Simulation summary

1. alpha-Si3N4 (P31c), +1.2% uniaxial strain along [0001]: PBE computed band gap 4.80 eV; vs measured: unstrained Si3N4 (P31c): optical gap = 5.6 eV (powder, diffuse reflectance edge)